[PBEsol] VN in P63mc: cell volume per atom = 10.4 Å3/atom [experiment: VN (Fm-3m): volume = 8.82 Å³/atom (293 K, diffraction)]
[r2SCAN+rVV10] Sn2Sb2Te5 in R3m, -1% biaxial strain in the (0001) plane: cell volume per atom = 32.8 Å3/atom
[SevenNet-0 (machine-learned potential)] V1 W3 Zr2 in Cmmm: cell volume per atom = 17.6 Å3/atom
[LDA] stannite-type copper zinc germanium selenide, at p = 6 GPa: cell volume per atom = 20.1 Å3/atom [experiment: Cu2ZnGeSe4 (I-42m) at ambient pressure: volume = 21.73 Å³/atom (diffraction)]
[PBE] O6 Pb1 Sr1 Ti2 in Cmcm: cell volume per atom = 12.3 Å3/atom
[rigid-ion Morse (force field)] O6 Si2 Zr1 in C222: cell volume per atom = 17.7 Å3/atom
[PBE+D3] Cd1 I2 Mg3 N2 in Cmm2, uniaxial strain ε = +2.4% along [010]: cell volume per atom = 23.0 Å3/atom
[SevenNet-l3i5 (machine-learned potential)] Ba2 Nb2 O7 in Cmc2₁: cell volume per atom = 16.0 Å3/atom
[MACE-MPA-0 (machine-learned potential)] Cu1 O1 Se1 Sr1 in Cmcm: cell volume per atom = 20.6 Å3/atom
[r²SCAN] manganese diboride in P6/mmm, under biaxial strain of -3.6% in the (112̄0) plane (remark: not the ground state; doubtful): cell volume per atom = 7.4 Å3/atom [experiment: unstrained MnB2 (P6/mmm): volume = 7.92 Å³/atom (diffraction)]
[r2SCAN+D3(BJ)] zinc-blende AlP in F-43m, at 1.5 GPa: cell volume per atom = 20.0 Å3/atom
[PET-OMat-S (machine-learned potential)] Au4In3Sn in Pmm2, +3% biaxial strain in the (010) plane: cell volume per atom = 22.3 Å3/atom
[GFN1-xTB (tight binding)] Al4 As3 Bi1 in P3m1: cell volume per atom = 25.2 Å3/atom
[MACE-MPA-0 (machine-learned potential)] Al2 B1 P3 in P3m1: cell volume per atom = 17.9 Å3/atom
[PBEsol] Hf1 O8 Ti3 in Cmmm, uniaxial strain ε = +1.5% along [010]: cell volume per atom = 11.0 Å3/atom
[PBEsol] Mg1 Pb1 S1 Se1 in R3m: cell volume per atom = 22.9 Å3/atom